DFT results

- intermetallic RuMo (R-3m, #166): MACE-MPA-0 (machine-learned potential) atomic volume 15 Å³ per atom
- Mg3ZnO4 (Pm-3m): PBEsol atomic volume 9 Å³ per atom
- ordered AlP0.25As0.75 (Cm, #8), Cm configuration, 46% heteroatomic pairs: PET-OMAD-S (machine-learned potential) atomic volume 22 Å³ per atom
- ScFe2BiO6 (R3): SevenNet-0 (machine-learned potential) atomic volume 12 Å³ per atom
- ordered Ge0.625Si0.375 (P3m1, #156): PBE atomic volume 22 Å³ per atom
- Al4P2AsSb (Pmm2), at 1.5 GPa: GFN1-xTB (tight binding) atomic volume 22 Å³ per atom
- intermetallic NiCuIn (P3m1, #156), under 15 GPa: SevenNet-0 (machine-learned potential) atomic volume 13 Å³ per atom
- orthorhombic tridymite (SiO2) (C2221), -2% biaxial strain in the (001) plane: MACE-MPA-0 (machine-learned potential) atomic volume 15 Å³ per atom [experimental value: unstrained SiO2 (C2221): volume = 15.08 Å³/atom (diffraction)]